First-principles data

compound, space group, theory, result, experiment
chalcopyrite BeGeN2, -, r2SCAN + spin-orbit coupling, r2SCAN gap with the coupling 3.79 eV, "BeGeN2 (Pmc21): band gap 4.9 eV (powder, diffuse reflectance)"
In2Sn2Te5, C2/m, r2SCAN+rVV10, shear modulus 10.8 GPa; Young's modulus 28.2 GPa; Poisson ratio 0.31; density 5.68 g/cm³; hydrostatic bulk modulus 20.3 GPa; universal anisotropy index 1.7, -
BaMg6Zn6 intermetallic, Immm, DFT-r2SCAN, resistivity times mean free path along worst axis 23.4 ×10⁻¹⁶ Ω m², -
ZrH2P2O6, P-3, r2SCAN+rVV10, energy above hull 0.0 meV/atom; cohesive energy 5.50 eV/atom; density 3.08 g/cm³, -